Computed values

Formula & Symmetry & Theory & Result & measured \\
\hline
monoclinic Cs₃HSe₂O₈ & C2/c & DFT-r2SCAN & V/N 19.8 Å3/atom & volume 19.81 Å³/atom (diffraction) \\
MoZn & P21/m & DFT-r2SCAN & intraband plasma frequency 4.31 eV; root-mean-square Fermi velocity 5.06 ×10⁵ m/s; ρ_0λ product 14.5 ×10⁻¹⁶ Ω m²; lowest plasma frequency ω_p 3.62 eV; max. plasma freq. 4.65 eV; product of resistivity and electron mean free path along the most favourable axis 12.1 ×10⁻¹⁶ Ω m² & - \\
Rb2CaThTe4 & P2/m & r²SCAN+rVV10 & electric field gradient V_zz at Ca 0.58 ×10²¹ V/m²; η of the EFG at Ca 0.26; absolute value of the nuclear quadrupole coupling constant of calcium 0.569 MHz; maximum calcium nuclear quadrupole resonance (NQR) frequency 0.121 MHz; electric field gradient V_zz at Th -13.2 ×10²¹ V/m²; η of the EFG at Th 0.55 & - \\
HfTi2NiIr2Al3 & Amm2 & DFT-r2SCAN & Fermi-level DOS projected onto Hf 5d orbitals (per eV per Hf atom) 0.18; Fermi-level DOS projected onto Ti 3d orbitals (per eV per Ti atom) 0.22; Fermi-level DOS projected onto Ni 3d orbitals (per eV per Ni atom) 0.20; Fermi-level DOS projected onto Ir 5d orbitals (per eV per Ir atom) 0.069; Fermi-level DOS projected onto Al 3p orbitals (per eV per Al atom) 0.12 & - \\